{"compound": "3C-IrSrO₃", "method": "r²SCAN", "calculated bandgap energy [eV]": 0.00, "observed": "band gap 0 eV (a metal, no gap)"}
{"compound": "tetragonal CdP₂", "space_group": "I4₁22, #98", "system": "O substituting for P", "method": "r2SCAN with HSE06 band edges", "trap level Et − Ev (1-/1+) [eV]": 1.19, "trap depth Ec − Et (1-/1+) [eV]": 0.18}
{"compound": "monoclinic AuAgP₃", "space_group": "C2/m, #12", "system": "(111) face, terminated by half a layer of Ag over P, from the bulk band edges", "method": "r²SCAN", "electron affinity [eV]": 4.67}
{"compound": "hexagonal Ca₃SbBO₃", "space_group": "P6₃/mmc, #194", "system": "missing O atom", "method": "r2SCAN with HSE06 band edges", "zero-phonon line (ZPL) for electron capture at q = +1 [eV]": 2.13, "Franck–Condon shift for electron capture at charge +1 [eV]": 0.95, "mean phonon energy of the q → q − 1 electron-capture transition with q = +1 [meV]": 76, "lower-bound estimate of the Huang–Rhys parameter S for electron trapping in charge state +1": 12.5, "classical electron capture barrier ΔEb (initial charge +1) [eV]": 0.36, "emission peak energy for radiative electron capture in charge state +1 [eV]": 1.18}
{"compound": "cubic Au₃La₃Sb₄", "space_group": "I4̄3d, #220", "system": "(100) face, terminated by half a layer of La₂Au₂ over 2 Sb", "method": "r2SCAN+rVV10", "Δz of surface La (positive away from the slab center) [Å]": -0.40, "Δz of surface Au (positive away from the slab center) [Å]": -0.60}
{"compound": "cubic AlIrTiMg", "space_group": "F4̄3m, #216", "system": "C substituting for Al, optimal growth conditions for forming the defect", "method": "r2SCAN with HSE06 band edges", "remark": "further charges may be stable", "defect formation energy at mid-gap [eV]": 2.78}
{"compound": "NaFeZr2F11", "space_group": "C2/m", "system": "(11-1) surface, ending in F over F and Zr, from the bulk band edges", "method": "r2SCAN+U", "IP [eV]": 6.12}
{"compound": "half-Heusler PtScSb", "system": "Ge substituting for Sb", "method": "r2SCAN with HSE06 band edges", "trap level Et − Ev (1-/0) [eV]": 0.02, "trap depth Ec − Et (1-/0) [eV]": 0.92}
{"compound": "MgCd3Te4", "space_group": "I-42m", "system": "Te on Cd's site, site 4d at 0 0.5 0.25", "method": "HSE", "remark": "further charges may be stable", "trap level Et − Ev (1+/2+) [eV]": 0.27, "trap depth Ec − Et (1+/2+) [eV]": 1.75, "trap level Et − Ev (0/1+) [eV]": 0.56, "trap depth Ec − Et (0/1+) [eV]": 1.45, "trap level Et − Ev (2-/0) [eV]": 1.59, "trap depth Ec − Et (2-/0) [eV]": 0.42}
{"compound": "tetragonal GaHg₂CuS₄", "space_group": "I4̄, #82", "system": "missing Cu atom", "method": "HSE", "trap level Et − Ev (1-/0) [eV]": 0.02, "trap depth Ec − Et (1-/0) [eV]": 0.95}
{"compound": "tetragonal Rh₂MnSc", "space_group": "P4/mmm, #123", "system": "(111) face, terminated by Rh2MnSc over Rh2MnSc", "method": "r²SCAN", "Δz of surface Sc (positive away from the slab center) [Å]": 0.07, "Δz of surface Mn (positive away from the slab center) [Å]": -0.05, "Δz of surface Rh (positive away from the slab center) [Å]": -0.12}
{"compound": "NaCaMn2(HPO4)2(PO4)", "space_group": "C2/c", "system": "(010) surface, ending in half a plane of H4O4 over Na", "method": "r2SCAN+U", "filled surface-state position with respect to the VB maximum [eV]": 0.17, "depth of empty surface states below the conduction band minimum [eV]": 0.29, "average surface stress (fxx + fyy)/2 (positive in tension) [N/m]": 1.1}
{"compound": "δ′-SrSiO₃", "system": "interstitial Si", "method": "r2SCAN with HSE06 band edges", "trap level Et − Ev (1-/0) [eV]": 4.80, "trap depth Ec − Et (1-/0) [eV]": 1.70, "trap level Et − Ev (2-/1-) [eV]": 4.83, "trap depth Ec − Et (2-/1-) [eV]": 1.68}
{"compound": "2H-SiC", "space_group": "P63mc", "system": "Ti on Si's site, in the growth that favours it most", "method": "r2SCAN with HSE06 band edges", "defect formation energy at mid-gap [eV]": 2.31}
{"compound": "trigonal DyLi₃Sb₂", "space_group": "P3̄m1, #164", "system": "(0001) face, terminated by half a layer of Li over Li and Sb", "method": "r²SCAN", "Δz of surface Li (positive away from the slab center) [Å]": -0.48}
{"compound": "orthorhombic BaO₃", "space_group": "Aea2, #41", "system": "(100) face, terminated by O over BaO", "method": "r²SCAN", "calculated surface bandgap Eg [eV]": 2.99}
{"compound": "Pb3O4", "space_group": "P42/mbc", "method": "r²SCAN", "calculated bandgap energy [eV]": 1.53, "observed": "band gap 2.1 eV (diffuse reflectance spectroscopy)"}
{"compound": "VAu4", "space_group": "I4/m", "system": "(101) surface, ending in Au over Au and V", "method": "r²SCAN", "surface energy γ [J/m2]": 1.37}
{"compound": "Cu3SbSe3", "space_group": "Pnma", "system": "F on Se's site, site 8d at 0.16 0.06 0.84, in the growth that favours it most", "method": "r2SCAN with HSE06 band edges", "defect formation energy at mid-gap [eV]": 1.43}
{"compound": "hexagonal AgBaSb", "space_group": "P6₃/mmc, #194", "system": "interstitial Sb", "method": "r2SCAN+rVV10 with HSE06 band edges", "remark": "further charges may be stable", "trap level Et − Ev (1-/0) [eV]": 0.01, "trap depth Ec − Et (1-/0) [eV]": 0.50, "trap level Et − Ev (2-/1-) [eV]": 0.41, "trap depth Ec − Et (2-/1-) [eV]": 0.09}
{"compound": "monoclinic AgCaSbTe₃", "space_group": "P2₁/m, #11", "system": "small electron polaron", "method": "r2SCAN+rVV10", "remark": "no self-trapped carrier was found", "polaron stabilization energy [eV]": 0.00}
{"compound": "tetragonal Pt₂BaP", "space_group": "I4₁/amd, #141", "system": "(101) face, terminated by half a layer of Pt over Ba", "method": "r2SCAN+rVV10", "Δz of surface Pt (positive away from the slab center) [Å]": -0.11}
{"compound": "AgBiSCl2", "space_group": "Cmcm", "system": "Bi on Ag's site, in the growth that favours it most", "method": "r2SCAN with HSE06 band edges", "remark": "further charges may be stable", "ΔEf(q = +2) with the Fermi energy at the VBM [eV]": -1.74, "ΔEf(q = +1) with the Fermi energy at the VBM [eV]": -0.06}
{"compound": "rhombohedral Al₇GaO₁₂", "space_group": "R3̄, #148", "system": "interstitial H atom", "method": "HSE", "remark": "further charges may be stable", "trap level Et − Ev (1-/1+) [eV]": 5.16, "trap depth Ec − Et (1-/1+) [eV]": 2.29}